rhombohedral Ca₂ZrHfO₆ in R3m by MACE-MPA-0 (machine-learned potential) => volume 14.4 Å³ per atom
monoclinic TiTaGe₂Si₂ in C2 by PBEsol => volume 14.9 Å³ per atom
ZnSnO3 in C2/m by PBE => volume 12.8 Å³ per atom
rhombohedral ordered GeTe₀.₂₅S₀.₇₅ in R3m by MACE-MPA-0 (machine-learned potential) => volume 25.5 Å³ per atom
dhcp palladium by PBEsol => volume 14.6 Å³ per atom; vs experiment: Pd (Fm-3m): volume 14.75 Å³/atom (diffraction)
A15 Nb₃Ga by PBEsol => volume 16.8 Å³ per atom; vs experiment: volume 17.21 Å³/atom (diffraction)
cubic bismuth chloride in Pm3̄m by r2SCAN => volume 39.2 Å³ per atom; vs experiment: BiCl3 (Pna21): volume 27.58 Å³/atom (diffraction)
tetragonal Zr₄TaC₅ in I4/mmm by SevenNet-l3i5 (machine-learned potential) => volume 12.8 Å³ per atom
monoclinic LaYSc₂O₆ in Cm by MACE-MPA-0 (machine-learned potential) => volume 13.6 Å³ per atom
monoclinic NbAsP in C2/m by PBEsol => volume 16.5 Å³ per atom
orthorhombic BaSrZr₂O₆ in Amm2 by rigid-ion Morse (force field) (remark: doubtful) => volume 14.6 Å³ per atom
phase III sodium sulphate by PBEsol => volume 12.5 Å³ per atom; vs experiment: volume 12.57 Å³/atom (diffraction)
rhombohedral nickel carbonate in R3̄c by PBE (remark: not the ground state) => volume 9.2 Å³ per atom; vs experiment: volume 9.05 Å³/atom (diffraction)
HfPtS2Se2 in Imm2 by PET-OMat-S (machine-learned potential) => volume 22.9 Å³ per atom
monoclinic ordered Zr₀.₅Hf₀.₅O₂ in P2₁/m by PBEsol => volume 11.5 Å³ per atom
monoclinic WMoSTe₃ in C2/m by LDA => volume 22.3 Å³ per atom
tetragonal NaZnP in P4/nmm by SevenNet-l3i5+D3(BJ) (machine-learned potential) => volume 18.1 Å³ per atom
MgHfTiO5 in C2/m by PBEsol => volume 12.3 Å³ per atom
monoclinic Ga₃AlP₃As in Cm by PET-OMat-S (machine-learned potential) => volume 21.5 Å³ per atom
rhombohedral MnFe₃N in R3̄m by MACE-MPA-0 (machine-learned potential) => volume 10.7 Å³ per atom
monoclinic NiCu₅ in C2/m by MACE-MPA-0 (machine-learned potential) => volume 11.8 Å³ per atom
orthorhombic In₆P₂Sb₃As in Pmm2 by SevenNet-l3i5 (machine-learned potential) => volume 31.9 Å³ per atom
rhombohedral BaCaPt₃O₈ in R3m by PBE => volume 15.0 Å³ per atom
orthorhombic ordered CdSe₀.₅S₀.₅ in Pmn2₁ by PBE => volume 27.9 Å³ per atom